DFT results

Sn2BiTaO6 in Fm-3m, on the lattice of Pb2BiTaO6
functional: HSE06@PBE
calculated electronic band gap: 1.38 eV

ordered Al$_{0.5}$In$_{0.5}$GaS$_3$ in R3, no. 146, +3% axial strain in the [11-20] direction
functional: SevenNet-l3i5+D3(BJ) (machine-learned potential)
E$_{strained}$ − E$_{unstrained}$: 4.383 meV per atom
uniaxial stress (+ tensile, − compressive): 2.466 GPa

SeTeTi in P3m1, no. 156, in the PdTeSe lattice
functional: LDA
average Fermi velocity: 2.271 10⁵ m/s

CoSb$_6$Te$_2$ in P-62m, no. 189
functional: LDA
lowest q = 0 optical phonon frequency ν$_{opt}$ (minus sign if imaginary): -59.02 cm-1

Ga2Al3P3As2 in R3m, +1.5% biaxial strain in the (0001) plane
functional: PET-OMat-S (machine-learned potential)
E$_{strained}$ − E$_{unstrained}$: 4.988 meV per atom
mean in-plane normal stress in the tension-positive convention: 2.374 GPa

SbSeBr in Pnma
functional: PBE+D3(BJ)
remark: without LO-TO splitting
highest phonon wavenumber at q = 0 (without LO–TO splitting): 213 cm-1

NaCl-type cadmium monosulfide
functional: PBE
polycrystalline shear modulus in the Voigt-Reuss-Hill approximation: 33.75 GPa
isotropic Young's modulus in the Voigt–Reuss–Hill (VRH) scheme: 87.60 GPa
stiffness matrix element C11: 119.1 GPa
stiffness matrix element C12: 48.68 GPa
stiffness matrix element C44: 32.82 GPa
observed: CdS (P63mc): shear modulus = 15 GPa, Young's modulus = 42 GPa

ordered SbTe$_{0.5}$Se$_{0.5}$ in P3m1, no. 156
functional: PBE+D3(BJ)
bulk modulus B$_0$: 44 GPa

ordered W$_{0.5}$Mo$_{0.5}$SSe, 2D sheet
functional: rev-vdW-DF2
calculated electronic band gap: 1.50 eV

Na2CoFeO4 in P-3m1
functional: r2SCAN
largest on-site spin moment: 3.993 μ_B

CGeSi$_3$ in R3m, no. 160
functional: GFN1-xTB (tight binding)
remark: without LO-TO splitting
highest phonon wavenumber at q = 0 (without LO–TO splitting): 669 cm-1

CrN$_2$Zr in P4/mmm, no. 123
functional: r2SCAN
remark: doubtful: it includes the strain energy of another functional's geometry
formation energy from the elements: -1.34 eV atom⁻¹

N$_6$Ta$_5$ in P6$_3$/mcm, no. 193, (0001) in-plane biaxial strain of -2%
functional: PET-MAD-S 1.6 (machine-learned potential)
E$_{strained}$ − E$_{unstrained}$: 14.45 meV per atom
mean in-plane normal stress in the tension-positive convention: -10.76 GPa

Al$_4$Co$_2$IrNi in Pmmm, no. 47, (001) in-plane biaxial strain of -2.25%
functional: MACE-MPA-0 (machine-learned potential)
E$_{strained}$ − E$_{unstrained}$: 9.912 meV per atom
mean in-plane normal stress in the tension-positive convention: -5.563 GPa

anti-NiAs-type niobium(III) nitride, biaxially strained by -3% in the (11-20) plane, cell otherwise fixed
functional: PBE
calculated electronic band gap: 0.00 eV
observed: unstrained NbN (Fm-3m): band gap = 0 eV (a metal, no gap)

α-aluminium trifluoride in R-3c, no. 167
functional: LDA
atomic volume: 10.2 Å³/atom
observed: volume = 10.92 Å³/atom (diffraction)

NiO (nickelous oxide) in P4/nmm, no. 129
functional: LDA
atomic volume: 9.5 Å³/atom
observed: NiO (Fm-3m): volume = 9.08 Å³/atom (diffraction)

TaNbO5 in P2/m, at 20 GPa
functional: LDA
calculated electronic band gap: 2.20 eV

AsHg$_3$ISe$_4$, 2D sheet, isotropic in-plane strain of +2%
functional: PBEsol
remark: doubtful
electron affinity (EA): 4.01 eV

Ba$_2$N$_2$Zn in I4/mmm, no. 139, (100) in-plane biaxial strain of -1%
functional: LDA
atomic volume: 21.0 Å³/atom
observed: unstrained Ba2N2Zn (I4/mmm): volume = 22.51 Å³/atom (diffraction)

As$_2$K$_2$S$_6$Sn in P-3, no. 147
functional: PBE
lowest q = 0 optical phonon frequency ν$_{opt}$ (minus sign if imaginary): 54.71 cm-1
average high-frequency dielectric constant: 6.163
direction-averaged n(0): 2.483

Ba$_2$NbO$_6$Ti in P4/mmm, no. 123, under 10 GPa
functional: PBEsol
remark: without LO-TO splitting
highest phonon wavenumber at q = 0 (without LO–TO splitting): 668 cm-1

MoAsBr in R3m, at 1 GPa
functional: r2SCAN+rVV10
lowest q = 0 optical phonon frequency ν$_{opt}$ (minus sign if imaginary): 146.7 cm-1

Cd$_2$CeIn$_3$Rh in P-4m2, no. 115, (100) in-plane biaxial strain of +3%
functional: PBE
electronic DOS in a window of about ±0.2 eV centered on the Fermi energy: 1.202 states/eV per atom
spin polarization ratio near the Fermi energy: 57.55 %
largest on-site spin moment: 0.702 μ_B